ordered Ga0.5Al0.5As in P3m1, #156, Be_Al defect (site 3 of 3), 1 in 12 | r²SCAN | lattice parameter along the a axis: 3.982 Å | unit cell dimension c: 19.69 Å | average nearest-neighbor distance at the 4-coordinate dopant site: 2.303 Å | per-atom volume change ΔV/V0: -1.225 %
InGaS3 (indium gallium sulfide) in R3c, #161, Si_Ga defect, 1 in 8 | r²SCAN (remark: doubtful) | ΔE_sub: 1.16 eV
Heusler AlFe2Cr, (110) facet, 4.0 Å film | GGA-PBE (remark: doubtful) | vacuum work function: 4.50 eV
HfZrCN in P21/m, (010) surface, 6.5 Å film | SevenNet-0 (machine-learned potential) | surface energy per unit area: 2.52 J m-2
4H-BaRuO3 in P63/mmc, neutral O vacancy (site 2 of 2), 40-atom cell | GGA-PBEsol (remark: doubtful) | average DOS within approximately ±0.4 eV of the Fermi level: 0.632 states/eV per atom
Sb2SeTe2 in R3m, #160, ultrathin sheet, 2 layers | HSE06@PBE | calculated energy band gap: 0.60 eV; vs experiment: bulk Sb2SeTe2 (alloy, R-3m): band gap 0.42 eV (98 K, FTIR)
YTaSi2 (yttrium tantalum silicide) in Pmc21, #26 | SevenNet-0 (machine-learned potential) | compression modulus: 150 GPa
Si5C3Ge2 in R3m, #160 | SevenNet-0 (machine-learned potential) | compression modulus: 109 GPa